First-principles data

crystal & space group & method & cell volume per atom [Å^3/atom] & expt. \\
\hline
W6OsTiBa16O40 & No. 8 & DFT-HSE06 & 15.4 & - \\
AlBaKTe3 & No. 62 & r²SCAN+rVV10 & 36.4 & - \\
RuBiBa2O6 & No. 194 & DFT-r2SCAN & 16.1 & RuBiBa2O6 (Cmcm): volume = 15.85 Å³/atom (293 K, diffraction) \\
Al4CdP4Se & No. 160 & DFT-r2SCAN & 21.8 & - \\
Y4CaN4 & No. 10 & DFT-r2SCAN & 16.9 & - \\
Re2NiZn2TeO14 & No. 163 & HSEsol & 12.8 & - \\
CdCa4O5 & No. 166 & DFT-HSE06 & 13.6 & - \\
PbTa2PS2 & P-6m2 & DFT-r2SCAN & 19.8 & - \\